Computed values

- O3SrTa (space group Imma): PBEsol formation energy per atom -2.96 eV atom⁻¹
- Al3GaO6 (space group Pc), ε_[010] = -2%, uniaxial: r²SCAN (remark: without LO-TO splitting) highest Γ-point phonon frequency 825 cm⁻¹
- Hf4InNb4Zn (space group Cmmm): PET-OMat-S (machine-learned potential) formation energy per atom -0.11 eV atom⁻¹
- LiNO3 (space group R-3c): r²SCAN formation energy per atom -1.03 eV atom⁻¹; vs measured: formation enthalpy -482.9 kJ/mol, or -1.001 eV/atom (298.15 K, National Bureau of Standards evaluation of thermochemical measurements)
- AsBa2PS6 (space group R3): MACE-MPA-0+D3(BJ) (machine-learned potential) (remark: doubtful) volume per atom 26.5 Å3/atom
- rutile HfO2 (space group P42/mnm), +1% biaxial strain in the (001) plane: PET-OMat-S (machine-learned potential) volume per atom 12.9 Å3/atom; vs measured: unstrained HfO2 (P21/c): volume 11.53 Å³/atom (diffraction)
- 1T-SiTe2 (space group P-3m1), ε_[11-20] = +2%, uniaxial: rVV10 volume per atom 28.8 Å3/atom
- Al5P2As3 (space group I-4m2), +1% biaxial strain in the (110) plane: r²SCAN total (electronic + ionic) dielectric constant 10.0
- As4BeGe2Zn (space group I-4): mBEEF (remark: doubtful: it includes the strain energy of another functional's geometry) formation energy per atom -0.24 eV atom⁻¹
- Ba4SeTe3 (space group Pmmm): r2SCAN0+SOC calculated direct gap E_g,dir 2.978 eV
- Sc2InO (space group R-3m): HSE06 Θ_D (elastic) 476.5 K
- NbWTiC3 (space group Cm): PBEsol (remark: without LO-TO splitting) highest Γ-point phonon frequency 653 cm⁻¹
- InPd2Ti (space group P4/mmm): HISS (remark: without LO-TO splitting) highest Γ-point phonon frequency 245 cm⁻¹
- chalcopyrite-type CuN2P, (110)-plane biaxial strain: -1.6%: r²SCAN total (electronic + ionic) dielectric constant 10.2
- Al2TeSe (space group C2): PBEsol calculated VBM–CBM gap 0.00 eV
- Ir3V (space group P63/mmc): PET-OMat-S (machine-learned potential) volume per atom 14.1 Å3/atom; vs measured: Ir3V (Pm-3m): volume 13.83 Å³/atom (diffraction)
- Cu2Lu2S3Se3Sr2 (space group Cm): HSE03 calculated VBM–CBM gap 1.91 eV
- CsI2K2ORb (space group I4mm): PBEsol C33 22.43 GPa, C44 2.20 GPa, Poisson's ratio from the Hill-averaged bulk and shear moduli 0.308
- AlAs2Ga3Sb2 (space group Cmm2): r²SCAN length of lattice vector a 8.355 Å, unit-cell parameter b 8.356 Å, c-axis lattice parameter 5.917 Å, crystal density 5.061 g/cm^3, mean nearest-neighbor separation 2.528 Å
- PtTa4 (space group Fmmm): EAM (force field) (remark: doubtful: it relaxed to a cell whose proportions differ from the given one's by over 8%) Voigt–Reuss–Hill shear modulus 57.86 GPa, VRH Young's modulus 157.8 GPa, Poisson's ratio from the Hill-averaged bulk and shear moduli 0.364, isotropic aggregate V_P 3.962 km s⁻¹, polycrystalline shear wave velocity 1.832 km s⁻¹, Θ_D (elastic) 235.7 K
- AsF4 (space group P1), at 6 GPa: GW (G₀W₀@r2SCAN) calculated VBM–CBM gap 7.96 eV
- Br5FrNa4 (space group Immm): r²SCAN (remark: without LO-TO splitting) highest Γ-point phonon frequency 185 cm⁻¹
- PtRuSi4Ti4 (space group C2/m): rSCAN formation energy per atom -0.81 eV atom⁻¹
- In2SeTe (space group P-6m2): LDA (remark: without LO-TO splitting) highest Γ-point phonon frequency 214 cm⁻¹
- SrAl2Te4 (space group I422): r²SCAN formation energy per atom -1.01 eV atom⁻¹
- NSn2Zn (space group P63/mmc), lattice fixed to that of Ti2ZnN: HSE06 wavenumber of the lowest-lying optical phonon at the Brillouin zone centre (negative if imaginary) -76.83 cm⁻¹
- HgO2Zn (space group C2/c): PBEsol maximum phonon frequency at Γ (simulation cell) 606.0 cm⁻¹
- SnTi2 (space group I4/mmm), sheared by +3.6% between the [001] and [100] axes: LDA density of electronic states g(E) within roughly 0.2 eV on either side of the Fermi level 1.006 states/eV per atom, Fermi-surface average of v_F 1.950 10⁵ m/s, strain energy 6.905 meV atom⁻¹, stress in shear 3.566 GPa
- Nb2Sb3Ta (space group Imm2), under 1.5 GPa: MACE-MPA-0 (machine-learned potential) volume per atom 21.3 Å3/atom
- NaScOsH6 (space group F-43m): r2SCAN+rVV10+SOC volume per atom 8.5 Å3/atom
- Cl2MnZn (space group C2/m): HSE06 (remark: doubtful: it relaxed to a cell whose proportions differ from the given one's by over 8%) formation energy per atom -0.97 eV atom⁻¹
- Rb2GeF4Br2 (space group I4/mmm), +0.75% biaxial strain in the (100) plane: PBEsol wavenumber of the lowest-lying optical phonon at the Brillouin zone centre (negative if imaginary) 33.02 cm⁻¹, relative permittivity ε_r (electronic contribution, averaged over directions) 2.357, long-wavelength index of refraction (isotropic average) 1.535